{"compound": "cubic double perovskite Sr2CaWO6", "system": "pressure: 2 GPa", "method": "PBEsol", "lattice constant a [Å]": 8.178, "density [g/cm³]": 6.014, "mean distance to the nearest neighbour [Å]": 2.130, "shortest distance from Sr to its first shell of neighbours [Å]": 2.895, "longest distance from Sr to its first shell of neighbours [Å]": 2.895, "change in volume [%]": -1.500}
{"compound": "Cu3Al", "space_group": "P4/mmm", "system": "-3% uniaxial strain along [001]", "method": "PBE", "lattice constant a [Å]": 3.728, "lattice constant c [Å]": 3.633, "density [g/cm³]": 7.157, "mean distance to the nearest neighbour [Å]": 2.603, "shortest distance from Al to its first shell of neighbours [Å]": 2.603, "longest distance from Al to its first shell of neighbours [Å]": 2.636}
{"compound": "ScGe2SbTe5", "space_group": "P3m1, No. 156", "method": "rVV10", "lattice constant a [Å]": 4.284, "lattice constant c [Å]": 17.28, "density [g/cm³]": 5.742, "mean distance to the nearest neighbour [Å]": 2.963, "shortest distance from Sb to its first shell of neighbours [Å]": 3.002, "longest distance from Sb to its first shell of neighbours [Å]": 3.343}
{"compound": "H2HgSnO4", "space_group": "Pmc2_1, No. 26", "method": "r2SCAN", "lattice constant a [Å]": 3.272, "lattice constant b [Å]": 4.914, "lattice constant c [Å]": 11.03, "density [g/cm³]": 7.214, "mean distance to the nearest neighbour [Å]": 1.439, "shortest distance from Hg to its first shell of neighbours [Å]": 2.272}
{"compound": "HfTi3O8", "space_group": "P2, No. 3", "method": "r2SCAN", "lattice constant a [Å]": 4.640, "lattice constant b [Å]": 5.566, "lattice constant c [Å]": 4.981, "density [g/cm³]": 5.810, "mean distance to the nearest neighbour [Å]": 1.901, "β of the conventional cell [°]": 90.86}
{"compound": "TiVO4", "space_group": "I-4m2, No. 119", "system": "under biaxial strain of -2.4% in the (110) plane", "method": "PBEsol", "lattice constant a [Å]": 3.746, "lattice constant c [Å]": 9.138, "density [g/cm³]": 4.222, "mean distance to the nearest neighbour [Å]": 1.903, "shortest distance from V to its first shell of neighbours [Å]": 1.896, "longest distance from V to its first shell of neighbours [Å]": 1.911}
{"compound": "HfSi2N4", "space_group": "R3m, No. 160", "method": "PBEsol", "lattice constant a [Å]": 5.746, "lattice constant c [Å]": 14.78, "density [g/cm³]": 6.854, "mean distance to the nearest neighbour [Å]": 1.867, "shortest distance from Hf to its first shell of neighbours [Å]": 1.982, "longest distance from Hf to its first shell of neighbours [Å]": 2.123}
{"compound": "Ti2CoAl3", "space_group": "P4mm, No. 99", "system": "pressure: 5 GPa", "method": "PBEsol", "lattice constant a [Å]": 2.859, "lattice constant c [Å]": 10.20, "density [g/cm³]": 4.694, "mean distance to the nearest neighbour [Å]": 2.570, "shortest distance from Ti to its first shell of neighbours [Å]": 2.709, "longest distance from Ti to its first shell of neighbours [Å]": 2.860}
{"compound": "TaVRu2", "space_group": "P4/mmm, No. 123", "method": "PBEsol", "lattice constant a [Å]": 2.925, "lattice constant c [Å]": 6.690, "density [g/cm³]": 12.59, "mean distance to the nearest neighbour [Å]": 2.600}
{"compound": "HfRhGe", "space_group": "P-62m", "method": "r2SCAN", "lattice constant a [Å]": 6.572, "lattice constant c [Å]": 3.910, "density [g/cm³]": 12.06, "mean distance to the nearest neighbour [Å]": 2.604, "shortest distance from Ge to its first shell of neighbours [Å]": 2.517, "longest distance from Ge to its first shell of neighbours [Å]": 2.800, "observed": "a = 6.591, c = 3.882 Å (X-ray powder diffraction)"}
{"compound": "CuPt-ordered InGaSb2", "space_group": "R3m, No. 160", "system": "pressure: 2 GPa", "method": "PBEsol", "lattice constant a [Å]": 4.408, "lattice constant c [Å]": 21.67, "density [g/cm³]": 5.850, "mean distance to the nearest neighbour [Å]": 2.660, "shortest distance from Sb to its first shell of neighbours [Å]": 2.614, "longest distance from Sb to its first shell of neighbours [Å]": 2.781}
{"compound": "CuIn2PS2", "space_group": "I-4m2, No. 119", "system": "pressure: 1.5 GPa", "method": "PBEsol", "lattice constant a [Å]": 3.992, "lattice constant c [Å]": 16.46, "density [g/cm³]": 4.917, "mean distance to the nearest neighbour [Å]": 2.391, "shortest distance from In to its first shell of neighbours [Å]": 2.490, "longest distance from In to its first shell of neighbours [Å]": 2.499}